r2SCAN run on Heusler VFe2Al, uniaxial [001] strain of -4.5% finished: V/N = 11 Å³/atom
PBEsol run on potassium niobium oxide (Pm-3m), (001)-plane biaxial strain: +0.75% finished: V/N = 13 Å³/atom [experimental value: unstrained KNbO3 (P4mm): volume 12.98 Å³/atom (diffraction)]
r2SCAN run on rhombohedral LN (R3c) finished: V/N = 11 Å³/atom [experimental value: volume 10.55 Å³/atom (diffraction)]
PET-MAD-S 1.6 (machine-learned potential) run on TaWMo4P6 (Pmm2), (010)-plane biaxial strain: -0.8% finished: V/N = 15 Å³/atom
PBE run on thallium monoselenide (P63/mmc), (0001)-plane biaxial strain: +1% finished: V/N = 35 Å³/atom [experimental value: unstrained TlSe (I4/mcm): volume 28.02 Å³/atom (diffraction)]
MACE-MPA-0+D3(BJ) (machine-learned potential) run on Cd2Zn3S3Se2 (R3m) finished: V/N = 23 Å³/atom
PET-OMat-S (machine-learned potential) run on AuSb3 (P4/mmm) finished: V/N = 27 Å³/atom [experimental value: AuSb3 (Im-3m): volume 28.09 Å³/atom (diffraction)]
SevenNet-0 (machine-learned potential) run on ordered Hf0.5Zr0.5O2 (P-421m) finished: V/N = 13 Å³/atom
revPBE+D3(BJ) run on Al3P2As (P3m1) finished: V/N = 21 Å³/atom
AM05 run on Cd2AsBr (P3m1) finished: V/N = 31 Å³/atom
PET-MAD-S 1.6 (machine-learned potential) run on Al4HfZrC5 (R3m), (0001)-plane biaxial strain: -1% finished: V/N = 12 Å³/atom
rSCAN run on Hf2SiN4 (Fd-3m) finished: V/N = 12 Å³/atom
LDA run on ScGe2SbTe5 (P3m1) finished: V/N = 27 Å³/atom
PET-OMat-S (machine-learned potential) run on AgSbBr4 (P2/m), 1 GPa finished: V/N = 31 Å³/atom
MACE-MPA-0 (machine-learned potential) run on Sr2ZrNbO6 (P4/mmm), starting from the P4/mmm structure finished: V/N = 14 Å³/atom
PBEsol run on GeCS4 (I-4) finished: V/N = 19 Å³/atom
MACE-MPA-0 (machine-learned potential) run on Ga3Al2N2As3 (R3m) finished: V/N = 18 Å³/atom
PBE run on Sc2AlGaO6 (R-3), at 15 GPa finished: V/N = 10 Å³/atom
PBE run on ordered Ta1.5Nb0.5O5 (Pm), (010)-plane biaxial strain: -1.2% finished: V/N = 14 Å³/atom
PBEsol run on ordered PtSn0.5Si0.5 (Pmn21), (001)-plane biaxial strain: -1% finished: V/N = 17 Å³/atom
r2SCAN run on Cu (Fm-3m) finished: V/N = 11 Å³/atom [experimental value: volume 11.81 Å³/atom (diffraction)]
MACE-MPA-0 (machine-learned potential) run on Pb2TiHfO6 (Pmm2) finished: V/N = 14 Å³/atom
MEAM (force field) run on wurtzite aluminum nitride, (10-10)-plane biaxial strain: -2.4% finished: V/N = 10 Å³/atom [experimental value: unstrained AlN (P63mc): volume 10.43 Å³/atom (diffraction)]
PBEsol run on cubic SrSnO3 (Pm-3m) finished: V/N = 13 Å³/atom [experimental value: SrSnO3 (Pnma): volume 13.07 Å³/atom (diffraction)]